DFT results

formula, space group, system, functional, remark, result, measured
SnSi3, P-4m2, +1.5% biaxial strain in the (001) plane, GGA-PBEsol, -, GH 46.03 GPa; Young's modulus (Voigt–Reuss–Hill average) 113.3 GPa; elastic stiffness coefficient c11 136.3 GPa; elastic stiffness coefficient c12 26.28 GPa; elastic stiffness coefficient c13 48.96 GPa, -
ZrPtGe, No. 216, -, PW91, without LO-TO splitting, highest-frequency Γ mode without LO–TO splitting 201 cm^-1, -
AuZnAs, F-43m, -, PET-OMat-S (machine-learned potential), -, formation energy per atom 0.1 eV/atom, -
TiInN₂, No. 123, -, GGA-PBEsol, -, mass per unit volume 7.125 g/cm^3; avg. NN distance rNN 2.203 Å; mean nearest-neighbour (NN) distance of titanium for a coordination number of 6 2.232 Å; mean nearest-neighbour (NN) distance of indium for a coordination number of 6 2.232 Å, -
NaYSe₂, No. 166, -, GGA-PBEsol, -, conduction-band effective mass 0.48 m₀, -
Ge₂Si, No. 141, -, HSE06@PBE, -, calculated Eg (direct) 1.018 eV, -
Li₄IBr₃, No. 221, -, GGA-PBEsol, -, V/N 21 Å³/atom, -
rock-salt LiCl, Fm-3m, +3.6% biaxial strain in the (001) plane, GGA-PBEsol, -, conduction-band effective mass 0.46 m₀, -
NaGe₂, No. 164, -, PET-OMAD-S (machine-learned potential), -, formation energy per atom -0.1 eV/atom, -
lonsdaleite Si, -, +1% (0001) biaxial strain, GGA-PBEsol, -, vt (polycrystal) 5.124 km/s; θD from the mean sound velocity 618.2 K, "unstrained Si (Fd-3m): transverse speed of sound = 5.84 km/s (approximate, anisotropic); unstrained Si (diamond type, Fd-3m): Debye temperature = 625 K"
MgZnO₂, No. 115, -, r²SCAN, -, V/N 12 Å³/atom, -
PbCl₂, No. 225, -, GGA-PBEsol, without LO-TO splitting, highest-frequency Γ mode without LO–TO splitting 178 cm^-1, -
hcp Ru, No. 194, at 4.5 GPa, LDA, without LO-TO splitting, highest-frequency Γ mode without LO–TO splitting 278 cm^-1, -
rock-salt NaF, -, at 4.5 GPa, GGA-PBEsol, -, lattice parameter a 4.513 Å; mass per unit volume 3.035 g/cm^3; avg. NN distance rNN 2.256 Å; shortest center-to-vertex distance in the Na coordination polyhedron 2.256 Å; largest Na–ligand distance in the first coordination shell 2.256 Å; relative volume variation -7.301 %, "NaF (cubic, Fm-3m) at ambient pressure: density = 2.79 g/cm³ (single crystal, 298 K); NaF (villiaumite, rock salt, Fm-3m) at ambient pressure: a = 4.634 Å (298 K, X-ray diffraction)"
cubic Mg₂Si, -, -, GGA-PBEsol, -, K0 56 GPa, bulk modulus = 55 GPa
BPSe₄, No. 82, -, HSE06@PBE, -, calculated Eg (direct) 2.376 eV, -
SrAg₂Si₂, No. 139, -, GGA-PBEsol, -, "near-Fermi-level density of states (DOS, window half-width ≈ 0.2 eV) 0.292 states/eV per atom; GH 47.42 GPa; Young's modulus (Voigt–Reuss–Hill average) 119.8 GPa; elastic stiffness coefficient c11 145.3 GPa; elastic stiffness coefficient c12 33.54 GPa; elastic stiffness coefficient c13 63.79 GPa", -
spinel CdAl2O4, Fd-3m, -, HSE06@PBE, -, calculated VBM–CBM gap 4.4 eV, -
Ca₂N, No. 166, -0.75% (0001) biaxial strain, GGA-PBEsol, -, lattice strain Δd/d0 of the (0001) planes 0.155 %, -
W₂Mo, No. 139, -, GGA-PBE, -, min. optical phonon freq. at Γ (imag. as negative) 145.1 cm^-1, -
Zr3TiNi4Sn4, P-43m, -, GGA-PBE, -, conduction-band effective mass 0.61 m₀, -
HfGeO₄, No. 88, -, GGA-PBEsol, -, GH 99.52 GPa; Young's modulus (Voigt–Reuss–Hill average) 261.8 GPa; elastic stiffness coefficient c11 434.9 GPa; elastic stiffness coefficient c12 179.1 GPa; elastic stiffness coefficient c13 141.8 GPa, -
cubic BAs, -, -0.8% (111) biaxial strain, GGA-PBEsol, -, calculated VBM–CBM gap 1.0 eV, "unstrained BAs (cubic (zinc blende), F-43m): band gap = 1.82 eV (single crystal, 300 K, UV-visible absorption)"
NiRhAl2, P4/mmm, -, BLYP, -, product of resistivity and electron mean free path in the ab plane 12.17 10⁻¹⁶ Ω m²; ρλ figure of merit for c-axis transport 9.574 10⁻¹⁶ Ω m², -